First-principles data

When IrCu (P6̄m2) is calculated with PBEsol, the volume is 13.0 Å³/atom.

When SiC7 (P-43m) is calculated with r2SCAN, the lowest optical phonon at the zone centre (negative if imaginary) is 543.5 cm⁻¹.

We ran rev-vdW-DF2 on BaCuP (P63/mmc) and found that its density of states within about 0.2 eV of the Fermi level is 0.165 states/eV per atom.

When ordered Ge₀.₅Si₀.₅O₂ (F4̄3m) (on the lattice of SnSiO4) is calculated with LDA+U, the calculated band gap is 1.45 eV.

We ran r2SCAN on nickelous oxide (P4₂/mmc) (+2% uniaxial strain along [100], other dimensions held) (remark: without LO-TO splitting) and found that its top optical phonon is 693 cm-1. Measurements on unstrained NiO (R-3m) find a highest zone-centre phonon of 398.6 cm⁻¹ (295 K, infrared reflectivity).

When ordered Mg₀.₄Hg₀.₆S₀.₈Se₀.₂ (R3m) is calculated with PBEsol, the energy of formation is -0.73 eV/atom.

When ScRuCd₂ (Fm3̄m) is calculated with PBE, the density of states within about 0.2 eV of the Fermi level is 1.187 states/eV per atom and the mean Fermi velocity is 3.028 10⁵ m/s.

We ran PBE on ordered In₀.₅Ga₀.₅Sb (P3m1) (+1% uniaxial strain along [1-100]) and found that its volume is 33.4 Å³/atom.

We ran PW91 on IrCo2Al6 (P4/mmm) (at 4 GPa) and found that its density of states within about 0.2 eV of the Fermi level is 0.398 states/eV per atom.

We ran r2SCAN+D3(BJ) on SnSeS (P1) and found that its hole mass (harmonic mean over directions) is 0.658 m_e.

We ran PBEsol on PtGe (P63mc) and found that its density of states within about 0.2 eV of the Fermi level is 0.402 states/eV per atom.

When ordered Hf₀.₅Ti₀.₅S₂ (P4̄m2) is calculated with r2SCAN, the calculated band gap is 0.50 eV.

We ran r2SCAN on Ba₃B₂As₄ (P2₁2₁2₁) (at 6 GPa) and found that its calculated smallest direct gap is 1.366 eV.

When NiZnGa₂ (P3̄m1) (at 4 GPa) is calculated with PET-MAD-S 1.6 (machine-learned potential), the volume is 15.3 Å³/atom.

When Hf3ZrO8 (P-4m2) (+1.5% uniaxial strain along [100], other dimensions held) is calculated with PBE (remark: doubtful: the differences between the cells may be largely numerical noise or rounding), the hole mass (harmonic mean over directions) is 1.562 m_e.

We ran r2SCAN on CuFeTaO₄ (P4₃22) and found that its largest spin moment on one atom is 3.650 μB.

When InGaAlN₃ (P3m1) is calculated with r2SCAN, the mean electron mass is 0.19 m_e.

When scandium monoselenide (P6₃mc) is calculated with LDA (remark: doubtful: it includes the strain energy of another functional's geometry), the energy of formation is -1.21 eV/atom.

When GaB₇N₈ (Imm2) (at 1 GPa) is calculated with PET-OMAD-S+D3(BJ) (machine-learned potential), the volume is 9.5 Å³/atom.

We ran PBEsol on cristobalite-type boron orthophosphate (remark: without LO-TO splitting) and found that its top optical phonon is 1098 cm-1.

When CrW₃C₂N₂ (Fmm2) (+1.2% biaxial strain in the (001) plane) is calculated with PBEsol, the volume is 9.8 Å³/atom.

We ran PBE+D3 on ordered ZnSe₀.₂Te₀.₈ (R3m) and found that its volume is 28.1 Å³/atom.

When zinc germanium dinitride (R3m) (+2% uniaxial strain along [0001]) is calculated with PBEsol, the volume is 11.7 Å³/atom. When unstrained ZnGeN2 (Pna21) is measured, the volume is 11.40 Å³/atom (diffraction).

We ran WC on B2 ScAg (Pm-3m) and found that its density of states within about 0.2 eV of the Fermi level is 0.864 states/eV per atom and its mean Fermi velocity is 4.274 10⁵ m/s.

When Zr₂MnB₁₀ (Pbam) is calculated with PBE, the largest spin moment on one atom is 0.000 μB.

We ran PBEsol on ordered MnS₀.₅Te₀.₅ (Pm) (-0.75% uniaxial strain along [100]) (remark: doubtful: the gap is so narrow that the bands may be inverted) and found that its mean electron mass is 2.37 m_e.

We ran LAK on WVN₂ (P6₃/mmc) (+2.4% uniaxial strain along [11-20]) and found that its calculated band gap is 0.00 eV.

We ran HSEsol on ε-iron monosilicide (P2₁3) (+0.8% biaxial strain in the (001) plane) (remark: doubtful: the k-points may have missed a band edge, or a crossing of bands) and found that its calculated band gap is 1.44 eV. As measured, unstrained FeSi (cubic B20, P213) has a band gap of 0.07 eV (single crystal, infrared reflectivity).

We ran PBE on TiWRu₃Ni₃ (Pmm2) (+4.5% biaxial strain in the (100) plane, other dimensions held) and found that its mean distance to the nearest neighbour is 2.667 Å, its shortest distance from Ti to its first shell of neighbours is 2.696 Å and its longest distance from Ti to its first shell of neighbours is 2.841 Å.

We ran rigid-ion Morse (force field) on ordered BaZr₀.₅Ti₀.₅O₃ (Fm3̄m) (+1.6% biaxial strain in the (110) plane) and found that its energy relative to the unstrained cell is 6.918 meV/atom and its mean in-plane stress, positive in tension is 4.936 GPa.

When CoNiSi₂ (Pmn2₁) is calculated with PBEsol (remark: doubtful: it includes the strain energy of another functional's geometry), the energy of formation is -0.59 eV/atom.

When ordered Ba₀.₅Ca₀.₅TiO₃ (Pm) is calculated with PBEsol, the calculated smallest direct gap is 2.310 eV.